DFT results

SnPbHf2O6 (space group Amm2) by GLLB-SC → harmonic mean of the directional hole effective masses 0.715 m0
LaB12Pb (space group P4/mmm), +2% biaxial strain in the (001) plane by DFT-LDA → D(E) averaged from about 0.4 eV below to about 0.4 eV above EF 0.102 states/eV per atom, strain energy 11.28 meV atom⁻¹, mean in-plane stress (negative in compression) 8.897 GPa
Zr4Co7Ge6 (space group Im-3m), +1% uniaxial strain parallel to [001] by MACE-MPA-0 (machine-learned potential) → strain energy 0.942 meV atom⁻¹, axial stress under uniaxial loading (tensile positive) 2.072 GPa
LiFeTiO4 (space group C2) by GGA-PBE → largest local magnetic moment (spin contribution) 3.694 Bohr magnetons
Sc2Y2AlN5 (space group R3m), (0001) biaxial strain, ε = +2.25% by r²SCAN → calculated minimum direct energy gap 1.527 eV
HFeO2 (space group P-1), under 6 GPa by PBEsol+U → largest local magnetic moment (spin contribution) 4.199 Bohr magnetons [experiment: HFeO2 (Pnma) at ambient pressure: ordered moment 3.8 μB (powder, for Fe, quoted from Bocquet and Kennedy)]
Co3Cu (space group P-6m2) by GGA-PBEsol → ΔEf 0.07 eV per atom
Li2ScInO4 (space group I-4m2) by GGA-PBE → volume 11.0 Å^3/atom
Li2SbNbO6 (space group R-3) by GGA-PBE → theoretical density 4.981 g/cm3, nearest-neighbor distance averaged over all atoms 1.984 Å, lattice constant a 5.197 Å, unit cell dimension c 13.87 Å, Sb-site bond length averaged over the 6 nearest neighbours 2.010 Å
La2YAlO6 (space group P4/mmm) by r²SCAN (remark: doubtful: it includes the strain energy of another functional's geometry) → ΔEf -3.37 eV per atom
YGe2TaO6 (space group P4/mmm) by GGA-PBEsol → electron band mass 0.24 m0
Ce2YScO6 (space group P3m1), at 4 GPa by CHGNet 0.3.0 (machine-learned potential) → volume 13.6 Å^3/atom